vdW-DF3-opt2 gives a film, in (101̄0) orientation, of C1 O2 Zr6 (thickness ≈ 15 Å, indices referred to the ordered cell) a work function of 3.4 eV.
HISS gives Al3 Ir4 Sn3 (space group P2/m, no. 10) a cell volume per atom of 17 Å³ per atom.
r2SCAN meta-GGA gives bromine at the selenium position (site 1 of 2) in Ag1 Pd3 Se6 (space group R3, no. 146) (site fraction 1/24) (remark: doubtful) a substitution energy E_sub of -0.3 eV.
r2SCAN+rVV10 gives bromine at the selenium position in a sheet of Sb1 Sc1 Se1 Te2 (site fraction 1/4) a substitution energy E_sub of 0.4 eV.
DFT (PBEsol) predicts that As4 Cd4 Ge1 P4 Si3 (space group P1, no. 1) has a me* of 0.09 m0.
DD-r2SCANH predicts that tin at the niobium position in Gd1 Nb1 O4 (space group C2/c, no. 15) (site fraction 1/4) has a calculated largest spacing between adjacent energy levels near the Fermi level of 4.690 eV, a calculated HOMO-LUMO energy gap ΔEHL of 0.531 eV, a net spin magnetic moment per cell of 27 Bohr magnetons and a highest spin magnetic moment among all atomic sites of 6.954 Bohr magnetons. Measurements on undoped Gd1 Nb1 O4 (monoclinic fergusonite, C2/c) find a band gap of 4.93 eV (powder, UV-vis diffuse reflectance).
HSE06 hybrid DFT gives a neutral Y vacancy (site 2 of 3) in Y5TeSe5 (space group P-1) (33-atom cell, from the pure elements) (remark: doubtful: it includes the strain energy of another functional's geometry) an E_form of 1.4 eV.
HSE06 hybrid DFT gives a (110) slab of Fe4 Hf5 Zn1 (space group P4/mmm, no. 123) (film thickness 4.4 Å) a calculated bandgap of 0.0 eV.
DFT (PBEsol) gives niobium at the tantalum position in Al1 Ir1 Ta1 Tc1 (space group F4̄3m, no. 216) (with 12.5% niobium) a DOS within ~0.4 eV of EF of 0.096 states/eV per atom.
r2SCAN meta-GGA gives Li1 Mo1 O4 Rb1 (space group Cc, no. 9) a length of lattice vector a of 9.717 Å, a lattice constant b of 5.669 Å and a unit-cell edge length c of 10.03 Å.
PBEsol+DMFT gives germanium at the gallium position in Cu2 Ga1 Mn1 Se4 (space group I4̄2m, no. 121) (site fraction 1/4) a largest local d moment surviving at long times in the paramagnet of 4.291 Bohr magnetons and a maximum instantaneous local moment of a d shell of 4.358 Bohr magnetons.
TASK predicts that Sm-type Li has a calculated bandgap of 0.0 eV. Measurements on Li (R-3m) find a band gap of 0 eV (a metal, no gap).
SevenNet-0 (machine-learned potential) gives Ba2 Ca1 Li4 P4 Sr1 (space group C2/m, no. 12) a bulk modulus B of 45 GPa.
HSE06 hybrid DFT predicts that a (101̄1) slab of Ca1 Mg3 (space group P6₃/mmc, no. 194) (film thickness 7.9 Å) has a calculated bandgap of 0.0 eV.
v2-sregTM predicts that the (001) surface of MnAlSi (space group P4/nmm) (17.1 Å film) has a DOS within ~0.2 eV of EF of 0.372 states/eV per atom, a spin polarization near EF of -19.57 % and a highest spin magnetic moment among all atomic sites of 1.824 Bohr magnetons.
HSEsol gives a (001) slab of Cu4 Pd4 Pt1 (space group I4/mmm, no. 139) (film thickness 7.4 Å) (remark: doubtful) a DOS within ~0.2 eV of EF of 0.324 states/eV per atom.
DFT (PBEsol) predicts that a (110) slab of Co1 Mn2 Zn1 (space group F4̄3m, no. 216) (film thickness 8.0 Å) (remark: doubtful) has a surface formation energy of 2.5 J m-2.
HSE06 hybrid DFT predicts that a (112̄0) slab of Au1 Co1 O2 (space group R3̄m, no. 166) (film thickness 10.0 Å) (remark: doubtful) has a work function of 5.3 eV.
HSE06 hybrid DFT predicts that niobium at the tantalum position in Ta3 W5 (space group Im3̄m, no. 229) (site fraction 1/12) has a DOS within ~0.4 eV of EF of 0.469 states/eV per atom.
r2SCAN+rVV10 gives carbon at the oxygen position (site 2 of 8) in triclinic BiTaO₄ (with 6.25% carbon) a calculated largest spacing between adjacent energy levels near the Fermi level of 1.250 eV and a calculated HOMO-LUMO energy gap ΔEHL of 1.250 eV. Measurements on undoped BiTaO4 (P-1) find a band gap of 2.77 eV (powder, UV-visible diffuse reflectance).
HISS predicts that silver at the lead position (site 1 of 2) in F5 O2 Pb2 V1 (space group P1̄, no. 2) (site fraction 1/8) (remark: doubtful) has a calculated largest spacing between adjacent energy levels near the Fermi level of 2.509 eV.
r2SCAN+rVV10 gives a neutral Se interstitial in MgIn2Se4 (space group Fd-3m) (28-atom cell, from the pure elements) an E_form of 1.5 eV.
r2SCAN meta-GGA predicts that BiSO (space group I4/mmm) has a me* of 0.35 m0.
DFT-LDA gives a (112̄0) slab of Hg1 S2 Se1 Zn2 (space group P3m1, no. 156) (film thickness 7.9 Å) a calculated smallest direct gap of 1.664 eV.